[revPBE] hexagonal YAlO3 (space group P63/mmc): formation energy = -3.13 eV atom⁻¹; vs observed: YAlO3 (perovskite, Pnma): formation enthalpy -1813.4 kJ/mol (298 K)
[GFN1-xTB (tight binding)] monoclinic ordered Ga1.5Al0.5O3 (space group No. 8), pressurized to 9 GPa: atomic volume = 10.4 A^3/atom
[DFT-PBEsol] Hf3Si3N8 (space group Imm2), at 8 GPa (remark: doubtful): harmonic mean of the directional hole effective masses = 2.420 m₀
[rev-vdW-DF2] WZrSe2Te2 (space group P3m1): density of states within about 0.2 eV of the Fermi energy = 0.438 states/eV per atom
[DFT-PBE] cubic Mn3ZnN (space group No. 221): net spin moment = 0.81 μB per atom
[DFT-PBEsol] hexagonal ordered Ni2Ge0.5Sn0.5 (space group No. 187): atomic volume = 12.5 A^3/atom
[DFT-PBE] hexagonal MoTiN2 (space group No. 187): mass density = 7.263 g/cm³, nearest-neighbor distance averaged over all atoms = 2.147 Å, lattice parameter along the a axis = 2.895 Å, unit-cell edge length c = 5.411 Å, ⟨d⟩ from the Ti site to its 6 NNs = 2.157 Å
[DFT (LDA)] GaIn3O6 (space group Cm), +2.4% biaxial strain in the (001) plane, other dimensions held: conduction-band effective mass = 0.15 m₀
[MACE-MPA-0 (machine-learned potential)] CsCl-type LiAu (space group No. 221), (111) biaxial strain, ε = +3%: atomic volume = 16.1 A^3/atom
[HSE06@PBE] tetragonal Pb2AlNbO6 (space group No. 123), +2% uniaxial strain parallel to [110]: computed E_g = 2.41 eV
[DFT-PBE] CaAgP (space group P-62m), +0.5% uniaxial strain along [0001]: lattice parameter along the a axis = 7.058 Å, unit-cell edge length c = 4.223 Å, mass density = 4.893 g/cm³, nearest-neighbor distance averaged over all atoms = 2.766 Å, minimum first-shell distance around P = 2.685 Å, longest P–neighbour distance in the first coordination sphere = 3.000 Å; vs observed: unstrained CaAgP (P-62m): a = 7.045, c = 4.174 Å (diffraction)
[DFT-PBEsol] Li4Ti2SiGeO10 (space group P-4m2): lattice parameter along the a axis = 6.505 Å, unit-cell edge length c = 4.403 Å, mass density = 3.425 g/cm³, nearest-neighbor distance averaged over all atoms = 1.772 Å
[SCAN] BaSrNb2O6 (space group P4/mmm) (remark: doubtful: it includes the strain energy of another functional's geometry): formation energy = -3.04 eV atom⁻¹
[SevenNet-0 (machine-learned potential)] MgZnSn2O6 (space group R3) (remark: without LO-TO splitting): top zone-centre optical mode = 585 cm-1
[r2SCAN+D3(BJ)] orthorhombic CsBaI3 (space group No. 62): computed E_g = 4.09 eV
[DFT-r2SCAN] rhombohedral ZnSiN2 (space group No. 160): conduction-band effective mass = 0.25 m₀
[DFT (LDA)] CsKWF6 (space group P4/nmm): formation energy = -2.74 eV atom⁻¹
[DFT-PBE] orthorhombic MgZn2O3 (space group No. 44), pressurized to 15 GPa: atomic volume = 11.2 A^3/atom
[DFT-HSE06] cubic MnS2 (space group No. 205), ferromagnetic (001) planes stacked antiferromagnetically: net spin moment = 0.00 μB per atom
[EAM (force field)] orthorhombic Fe5Ni (space group No. 65), (001) biaxial strain, ε = -0.75%: atomic volume = 11.2 A^3/atom
[DFT-PBE] cubic K2WCuF6 (space group No. 225): net spin moment = 0.00 μB per atom
[vdW-DF-C09] cubic Os3Ga (space group No. 225): density of states within about 0.2 eV of the Fermi energy = 1.006 states/eV per atom, average Fermi velocity = 2.914 10⁵ m/s
[DFT-PBEsol] trigonal Ga2AsBi (space group No. 156): Hill-averaged shear modulus G_H = 25.95 GPa, aggregate Young's modulus Y (VRH) = 66.86 GPa, stiffness matrix element C11 = 87.77 GPa, stiffness matrix element C12 = 41.34 GPa, stiffness matrix element C13 = 25.56 GPa, stiffness matrix element C33 = 113.6 GPa
[CHGNet 0.3.0 (machine-learned potential)] orthorhombic WMo2 (space group No. 69), (100) biaxial strain, ε = -1%: atomic volume = 16.0 A^3/atom
[WC] orthorhombic NbWSi2 (space group No. 47), pressurized to 3 GPa: density of states within about 0.2 eV of the Fermi energy = 0.559 states/eV per atom, average Fermi velocity = 6.452 10⁵ m/s
[PET-OMat-S (machine-learned potential)] rhombohedral Ca3Mg3Gd2 (space group No. 166): stiffness matrix element C44 = 8.00 GPa
[PBEsol+D3] triclinic ordered InSe0.25S0.75 (space group No. 1), (001) biaxial strain, ε = -1.5%: harmonic mean of the directional hole effective masses = 0.323 m₀
[PET-OMat-S (machine-learned potential)] SnSi4C2Ge3 (space group Cm), +2% uniaxial strain along [001]: atomic volume = 17.5 A^3/atom
[DFT (LDA)] trigonal NbWSe3Te (space group No. 156), (0001) biaxial strain, ε = +3%: density of states within about 0.2 eV of the Fermi energy = 0.557 states/eV per atom
[DFT-PBEsol] tetragonal FeGa3 (space group No. 136), (001) biaxial strain, ε = +2.4%: atomic volume = 15.9 A^3/atom; vs observed: unstrained FeGa3 (P42/mnm): volume 16.07 Å³/atom (diffraction)
[DFT-PBEsol] hexagonal WP (space group No. 187) (remark: without LO-TO splitting): top zone-centre optical mode = 406 cm-1
[DFT-PBEsol] cubic Mn3AlC (space group No. 221), pressurized to 10 GPa: net spin moment = 0.73 μB per atom; vs observed: Mn3AlC (cubic perovskite, Pm-3m) at ambient pressure: saturation moment per atom 0.75 μB